Simulation summary

Task: estimate the DFT-HSE06 result for trigonal calcium zinc selenide CaZn₂Se₃ [P3m1, no. 156].
Answer: theoretical smallest valence-to-conduction band gap at the same k-point 2.389 eV

Task: estimate the HSEsol result for trigonal magnesium manganese phosphide MgMn₂P₂ [P3̄m1, no. 164].
Answer: theoretical Eg 0.00 eV

Task: estimate the BEEF-vdW result for tetragonal Au-Li compound Au₃Li [P4/mmm, no. 123] (at the lattice parameters of Au₃Zn) (remark: without LO-TO splitting).
Answer: ω_max(Γ) 419 cm⁻¹

Q: What does DFT-HSE06 give for monoclinic Hg₂Cd₄Se₂TeS₃ [C2, no. 5] (under 4 GPa pressure)?
A: The cell length a is 5.979 Å, the b lattice parameter is 17.79 Å, the lattice constant c is 5.974 Å, the D_calc is 6.443 g/cm3, the mean nearest-neighbor separation is 2.542 Å and the shortest center-to-vertex distance in the Cd coordination polyhedron is 2.502 Å.

Task: estimate the DFT-r2SCAN result for trigonal scandium aluminum nitride ScAlN₂ [P3m1, no. 156] (ε_[112̄0] = -0.75%, uniaxial) (remark: without LO-TO splitting).
Answer: ω_max(Γ) 693 cm⁻¹

Task: estimate the vdW-DF-cx result for monoclinic strontium tin antimonide SrSn₂Sb₂ [C2/m, no. 12].
Answer: mean atomic volume 31.8 Å³ per atom

Task: estimate the DFT-r2SCAN result for orthorhombic beryllium zinc sulfide BeZn₃S₄ [Amm2, no. 38].
Answer: E_f -1.03 eV per atom

Task: estimate the DFT-r2SCAN result for TaVSn2 [I4mm] (at 1 GPa).
Answer: theoretical Eg 0.00 eV

Q: What does DFT-HSE06 give for tetragonal magnesium sulfide MgS [P4₂/mnm, no. 136]?
A: The theoretical Eg is 4.50 eV.

Task: estimate the DFT-PBEsol result for rhombohedral magnesium cadmium sulfide Mg₂Cd₃S₅ [R3m, no. 160] ((0001) biaxial strain, ε = +0.75%).
Answer: mean atomic volume 24.0 Å³ per atom

Task: estimate the DFT-r2SCAN result for Cs4TlCl5 [I4] (+2.4% uniaxial strain along [100]).
Answer: theoretical Eg 4.69 eV

Q: What does mBJ give for monoclinic NiC₂N₂SeS [Cm, no. 8]?
A: The total magnetic moment per atom is 0.29 μ_B/atom.

Task: estimate the DFT-r2SCAN result for tetragonal lithium zinc scandium selenide LiZn₂ScSe₄ [I4̄2m, no. 121] (under 1.5 GPa pressure).
Answer: theoretical Eg 2.57 eV

Task: estimate the vdW-DF3-opt1 result for HgSe [Cmc21].
Answer: mean atomic volume 29.0 Å³ per atom
In experiments on HgSe (F-43m), the volume is 28.07 Å³/atom (diffraction).

Task: estimate the DFT-HSE06 result for monoclinic lanthanum gallium selenide LaGaSe₂ [P2₁, no. 4] ((001) biaxial strain, ε = +2%).
Answer: cell length a 4.226 Å, b lattice parameter 7.044 Å, lattice constant c 7.214 Å, D_calc 5.895 g/cm3, mean nearest-neighbor separation 2.696 Å and shortest center-to-vertex distance in the Ga coordination polyhedron 2.504 Å

Q: What does DFT-r2SCAN give for CaYPt2 [Fm-3m]?
A: The mean atomic volume is 20.8 Å³ per atom.

Q: What does SCAN give for monoclinic Al₄B₂N₄AsP [Cm, no. 8]?
A: The directionally averaged hole effective mass (harmonic mean) is 0.413 m_e.

Q: What does SevenNet-0 (machine-learned potential) give for hexagonal Ca-Ni-Cu compound CaNiCu₄ [P6̄m2, no. 187] (remark: without LO-TO splitting)?
A: The ω_max(Γ) is 270 cm⁻¹.

Task: estimate the DFT (LDA) result for Ni2AgCuIn2 [P3m1] (-3% biaxial strain in the (11-20) plane, other dimensions held).
Answer: N(E) within ~0.2 eV of EF 0.428 states/eV per atom, ΔE vs. the undeformed cell 29.09 meV atom⁻¹ and average of the two in-plane principal stresses (tension taken as positive) -11.89 GPa

Q: What does MS1 give for tetragonal Zr-Ta-Hf compound ZrTa₂Hf₃ [P4/mmm, no. 123]?
A: The E_f is 0.16 eV per atom.

Task: estimate the DFT-PBEsol result for LaLuO3 [P3m1] (at 6 GPa).
Answer: cell length a 3.717 Å, lattice constant c 5.725 Å, D_calc 8.773 g/cm3, mean nearest-neighbor separation 2.249 Å, shortest center-to-vertex distance in the La coordination polyhedron 2.299 Å and distance from La to its farthest first-shell neighbor 2.561 Å

Task: estimate the PET-OMAD-S (machine-learned potential) result for Li2Be2PSb [P4mm].
Answer: mean atomic volume 15.1 Å³ per atom

Q: What does SCAN give for rhombohedral Ga₂NAs [R3m, no. 160] (under 12 GPa pressure)?
A: The theoretical Eg is 0.00 eV.

Q: What does PET-MAD-S 1.6+D3(BJ) (machine-learned potential) give for monoclinic Be₂F₃I [Cm, no. 8]?
A: The mean atomic volume is 18.9 Å³ per atom.

Task: estimate the DFT-r2SCAN result for tetragonal Ag₄Cl₃Br [I4̄2m, no. 121] (ε_[001] = +0.75%, uniaxial) (remark: without LO-TO splitting).
Answer: ω_max(Γ) 196 cm⁻¹

Q: What does rMS-RPBEl give for trigonal Mo₂SSe₂Te [P3m1, no. 156]?
A: The N(E) within ~0.2 eV of EF is 0.398 states/eV per atom.

Q: What does r2SCAN-L give for BePbSn2Te4 [P2/m] (remark: doubtful: it includes the strain energy of another functional's geometry)?
A: The E_f is -0.13 eV per atom.

Task: estimate the DFT-PBEsol result for trigonal In₆N₃PAs₂ [P31m, no. 157] (under 6 GPa pressure).
Answer: minimum optical phonon frequency ω_min at the Γ point (imaginary modes negative) 39.18 cm⁻¹

Q: What does DFT-PBEsol give for tetragonal barium magnesium oxide BaMgO₂ [P4/nmm, no. 129]?
A: The electron effective mass m* is 0.51 m_e.

Q: What does PET-OMat-S+D3(BJ) (machine-learned potential) give for rhombohedral GaAlSSe₂ [R3m, no. 160]?
A: The mean atomic volume is 21.7 Å³ per atom.

Task: estimate the DFT-r2SCAN result for monoclinic Y₂TeSeF₂ [C2/m, no. 12] ((010)-plane biaxial strain: +1%, cell clamped out of plane) (remark: without LO-TO splitting).
Answer: ω_max(Γ) 423 cm⁻¹

Q: What does DFT-PBEsol give for trigonal AlIn₃As₂P₂ [P3m1, no. 156] (remark: without LO-TO splitting)?
A: The ω_max(Γ) is 356 cm⁻¹.